DFT results

Na₂BaCdSb₂ [Pmc2₁] | SevenNet-l3i5 (machine-learned potential) | cell volume per atom: 32 Å^3/atom
Bi₂SeSCl₂ [Pmc2₁] | PBE+D3(BJ) (remark: doubtful: the cell and its end members may not have kept one structure) | mixing enthalpy with respect to Pnma BiSCl and Pnma BiSeCl: 6.382 meV per atom
In₃GaSe₄ [Cm] | PBE+D3(BJ) | cell volume per atom: 28 Å^3/atom
W₂Mo₃C₅ [P6̄m2], neutral missing W atom (v_W), 40-atom host supercell | PBE | average outward displacement of the defect's nearest neighbors: 0.086 Å | displacement d_max of the most displaced host atom: 0.109 Å
GeSiO₄ [Cmmm], Ga on the Si site (Ga_Si), sublattice concentration 1/8 | PBE | ΔE_sub: 3.9 eV
GaAlO₃ [R3] | PBE0 | calculated largest gap near EF: 6.601 eV | calculated gap between the highest occupied and lowest unoccupied levels: 6.601 eV [experiment: GaAlO3 (alloy, R-3c): band gap = 6.45 eV (film, XPS energy-loss onset)]
CeLaAl₂Si₂ [Imm2] | PBEsol (remark: doubtful: it includes the strain energy of another functional's geometry) | heat of formation: -0.6 eV per atom
Ge₅C₃ [P4̄3m] | HSE06 | calculated band gap: 0.0 eV
Li3As [Pm-3m], (111) surface, 4.5 Å film | PBEsol | γ_surf: 0.5 J/m²
CdGa2Se4 [P-42m] | PBEsol (remark: doubtful) | static εr: 11 [experiment: CdGa2Se4 (I-4): static permittivity = 9.7 (in the basal plane)]
TiNbAlC [P6̄m2] | PBEsol | cell volume per atom: 14 Å^3/atom
Nb₃CN₂(010) surface [Amm2], thickness t = 9.1 Å | r2SCAN | vacuum work function: 4.2 eV